Experiment gives unstrained ZnS (P63mc) a volume of 19.81 Å³/atom (diffraction). optB88-vdW predicts that wurtzite ZnS (space group P63mc) (-1.6% uniaxial strain along [11-20]) has an average volume per atom of 20.4 Å³/atom.